Calculated properties

PBEsol gives the Ti-Pt compound Ti₃Pt (Pm3̄n) (at 1.5 GPa) a volume of 15 Å³/atom. In experiments on Ti3Pt (Pm-3n) at ambient pressure, the volume is 15.91 Å³/atom (diffraction).